Computed values

Calculations on CdMnSeTe (#160) (uniaxially strained by -1% along [0001]) with DFT-PBEsol (remark: not the ground state) yield a mean transverse strain of 0.292 %.

Calculations on MoReS2Te2 (#187) (at 4.5 gigapascals) with DFT (LDA) yield a density of states within about 0.2 eV of the Fermi level of 0.448 states/eV per atom.

With DFT-PBE, we obtain for CdPbAs2 (#115) (at 2 gigapascals) a change in volume of -4.205 %.

Calculations on 10H-ZnS (#186) (+3% biaxial strain in (10-10), no Poisson relaxation) with SevenNet-0 (machine-learned potential) yield an energy relative to the unstrained cell of 17.62 meV/atom and a mean in-plane stress, positive in tension of 4.368 GPa.

Calculations on HfGeSi2O8 (#44) (at 10 gigapascals) with DFT-PBEsol yield a volume of 9.2 Å³/atom.

Calculations on HfTi3O8 (#6) (ε_biax = +2% in the (001) plane) with DFT-PBE yield a mean electron effective mass of 1.12 m_e.

With MACE-MPA-0 (machine-learned potential), we obtain for MnTiO3-II (ε_biax = -0.75% in the (0001) plane) an energy relative to the unstrained cell of 1.342 meV/atom and a mean in-plane stress, positive in tension of -2.497 GPa.

With DFT (LDA), we obtain for Al6PAs3Sb2 (#25) (uniaxially strained by -1.2% along [010]) a lattice constant a of 4.040 Å, a lattice constant b of 4.090 Å, a lattice constant c of 17.35 Å, a density of 3.831 g/cm³, a mean distance to the nearest neighbour of 2.477 Å and a shortest distance from Al to its first shell of neighbours of 2.397 Å.

With rev-vdW-DF2, we obtain for HgCdSe2 (#156) (at 2 gigapascals) a computed band gap of 0.00 eV.

Calculations on CdHgZn2Se4 (#156) (ε_biax = +3% in the (0001) plane) with Stillinger-Weber (force field) yield an energy relative to the unstrained cell of 16.41 meV/atom and a mean in-plane stress, positive in tension of 3.396 GPa.

Calculations on Y2GaAlN4 (#156) with DFT-PBE yield a shear modulus (Hill average) of 39.58 GPa, a Young's modulus (Hill average) of 107.4 GPa, an elastic constant C11 of 182.3 GPa, an elastic constant C12 of 85.24 GPa and an elastic constant C13 of 99.54 GPa.

With DFT-PBE, we obtain for HfSiC2 (#160) (uniaxial strain ∥ [1-100]: +1.5%, transverse dimensions constant) a lowest optical phonon at the zone centre (negative if imaginary) of 133.0 cm⁻¹, a mean electronic relative permittivity of 11.74 and a long-wavelength refractive index (mean over directions) of 3.426.

With optB88-vdW, we obtain for WMoS2Se2 (#187) (at 4 gigapascals) a volume of 18.6 Å³/atom.

Calculations on SiO2 (#5) with DFT (LDA) yield a computed smallest direct gap of 5.679 eV. In experiments on SiO2 (P42/mnm), the optical gap is 8.75 eV (single crystal, 290 K, optical absorption threshold).

Calculations on B2 ScCu (Pm-3m) with DFT (LDA) yield a density of states within about 0.2 eV of the Fermi level of 0.713 states/eV per atom and a mean Fermi velocity of 4.629 10⁵ m/s.

Calculations on In3PAs2 (#119) with GFN1-xTB (tight binding) yield a bulk modulus of 57 GPa.